First-principles data

Crystal; Symmetry; Case; Theory; Remark; Valence band maximum below the vacuum level [eV]; lab value
zirconium titanate (100); Pmn2₁; d_slab = 5.8 Å; DFT-PBEsol; -; 7.54; -
boron monophosphide; -; (10-10) slab, ≈8-Å-thick layer; RPBE; -; 5.03; -
monoclinic hafnium(IV) oxide (001); -; d_slab = 7.8 Å; DFT (LDA); -; 7.54; -
S1 Se1 Sn1; P3m1; isolated sheet, 1-layer; PBE+D3(BJ); doubtful; 5.97; -
Ag2 Ba1 S2 (11-20); P-3m1; d_slab = 8.6 Å; r2SCAN+D4; -; 4.12; -
wurtzite indium mononitride (10-10); -; d_slab = 6.1 Å; DFT-PBEsol; -; 5.25; -
CrOCl; Pmmn; sheet, 2 layers; rev-vdW-DF2; -; 5.80; -
Mg1 Se2 Zn1; -; (11-20) slab, ~8 Å slab cut parallel to {110} of the cubic parent structure, with Te occupying the outermost Se sites; DFT-PBEsol; -; 5.80; -
skippenite (Bi₂Se₂Te); R-3m; isolated sheet, 1-layer; PBE+D3(BJ); -; 5.90; -
GaAlP2; Pmc21; (010) surface, 20.0 Å film; DFT-r2SCAN; -; 5.63; -
chromous bromide; C2/m; isolated sheet, 1-layer; PBE+D3(BJ); not the ground state; 4.75; -
Al2 As2 Ga1 Sb1 (11-20); P3m1; d_slab = 8.4 Å; HSEsol; -; 5.51; -
BaAl2Te4; I422; (100) surface, 4.2 Å film; rev-vdW-DF2; -; 5.26; -
Ge2 S1 Se1; -; isolated sheet; DFT-PBEsol; -; 4.37; -
4H-Ge; P63/mmc; (0001) surface, 6.6 Å film, hydrogen-capped; PBEsol+D3(BJ)+SOC; -; 4.49; -
P1 Te3 Zn1; C2/m; isolated sheet, 2 layers thick; PBE+D3(BJ); -; 4.77; -
Pt1 S4 Sn1 (110); Imma; d_slab = 10.2 Å; DFT (LDA); -; 6.03; -
Al1 In1 N2 (100); Pmn2₁; d_slab = 9.9 Å; DFT-PBEsol; -; 5.58; -
Au1 Na1 Te1 (11-20); P6₃/mmc; d_slab = 4.7 Å; HSEsol; -; 4.11; -
cotunnite-type strontium dihydride (001); -; d_slab = 14.4 Å; DFT-r2SCAN; -; 4.56; -
diamond cubic elemental silicon (110); Fd-3m; H-capped slab of thickness 7.7 Å; HSE06@PBE; -; 5.12; -
Cd2 Se1 Te1 (11-20); P3m1; d_slab = 8.9 Å; DFT-PBE; -; 5.56; -
3R-tungsten(IV) sulfide; R3m; isolated sheet, 1-layer; HSE06@PBE; -; 5.87; WS2 (R3m): ionisation energy = 5.74 eV (film, 1 layer)
O4 Si1 Sn1 (100); Pmn2₁; d_slab = 7.4 Å; TPSS; -; 6.46; -